First-principles data

BEEF-vdW gives ScAlO3 perovskite in Pnma a second-order elastic constant C<sub>33</sub> of 376 GPa, a second-order elastic constant C<sub>44</sub> of 113 GPa and a second-order elastic constant C<sub>66</sub> of 146 GPa. PBEsol predicts that CaSnSiO5 in C2/c has a unit-cell edge length a of 6.691 Å, a unit cell dimension b of 8.906 Å, a unit-cell edge length c of 7.169 Å and a beta of 113.46 degrees. In the lab, it shows a = 6.668 Å (X-ray diffraction, on the paper's own axes). optB86b-vdW predicts that CsCl-type AgLa has a rigidity modulus μ of the isotropic aggregate of 15.6 GPa, an E (polycrystalline average) of 42.9 GPa, a Poisson's ratio of a randomly oriented polycrystal of 0.373, a second-order elastic constant C<sub>11</sub> of 67.5 GPa, a second-order elastic constant C<sub>12</sub> of 50.9 GPa and a second-order elastic constant C<sub>13</sub> of 50.9 GPa. Experimentally, AgLa (Pm-3m) has a C11 of 60.3 GPa (270 K, elastic constant measurement) and a C12 of 43.2 GPa (270 K, elastic constant measurement). optB88-vdW predicts that hcp dysprosium has a K<sub>0</sub> of 43 GPa. Experimentally, it has a bulk modulus of 39 GPa. r2SCAN+D4 predicts that UB4 in P4/mbm has a spin contribution to the U magnetic moment of 1.80 Bohr magnetons. HSEsol predicts that chalcopyrite lithium gallium telluride in I-42d, #122 has a unit-cell edge length a of 6.304 Å and a unit-cell edge length c of 11.700 Å. In the lab, it shows a = 6.338, c = 11.701 Å (chalcopyrite, 300 K, powder XRD). LDA gives spinel zinc cobaltite an E<sub>form</sub> of -1.52 eV atom⁻¹. revTPSS gives orthorhombic vanadium(V) oxide in Pmmn, #59 a unit-cell edge length a of 3.571 Å, a unit cell dimension b of 11.567 Å and a unit-cell edge length c of 4.412 Å. Experiment gives V2O5 (Pmmn) a = 3.562 Å (12 K, X-ray powder diffraction, on the paper's own axes). r2SCANh predicts that GdRh in Pm-3m has a unit-cell edge length a of 3.454 Å. Measurements on it find a = 3.442 Å (CsCl type). r2SCAN+rVV10 gives B20 iron monosilicide a mean atomic volume of 10.9 Å³/atom. r2SCANh predicts that BiErPd in F-43m, #216 has a K<sub>0</sub> of 93 GPa. HSE06+D3 gives α-phosphorus sesquisulfide a calculated band gap of 3.21 eV. B3LYP gives cubic tin(II) telluride a rigidity modulus μ of the isotropic aggregate of 26.4 GPa, an E (polycrystalline average) of 63.8 GPa, a Poisson's ratio of a randomly oriented polycrystal of 0.210, a second-order elastic constant C<sub>11</sub> of 96.5 GPa, a second-order elastic constant C<sub>12</sub> of 6.7 GPa and a second-order elastic constant C<sub>13</sub> of 6.7 GPa. In the lab, it shows a shear modulus of 20.8 GPa (isotropic average of measured elastic constants), a Young's modulus of 51.2 GPa (ultrasonic pulse echo), a Poisson's ratio of 0.267 (isotropic average of measured elastic constants), a C11 of 112.5 GPa (298 K) and a C12 of 2.1 GPa (cubic, 293 K). optB88-vdW predicts that Rb<sub>2</sub>CO<sub>3</sub> (rubidium carbonate) in P2<sub>1</sub>/c, #14 has an E<sub>form</sub> of -1.93 eV atom⁻¹. In experiments on it, the formation enthalpy is -269.6 kcal/mol (298 K). HSE06 gives cubic magnesium germanide an E<sub>form</sub> of -0.32 eV atom⁻¹. As measured, it has a formation enthalpy of -115 kJ/mol. vdW-DF-cx gives CrB-type niobium monoboride a unit-cell edge length a of 3.289 Å, a unit cell dimension b of 8.707 Å and a unit-cell edge length c of 3.161 Å. Experimentally, it has a = 3.296, b = 8.722, c = 3.165 Å (polycrystal, 295 K, powder X-ray diffraction, on the paper's own axes).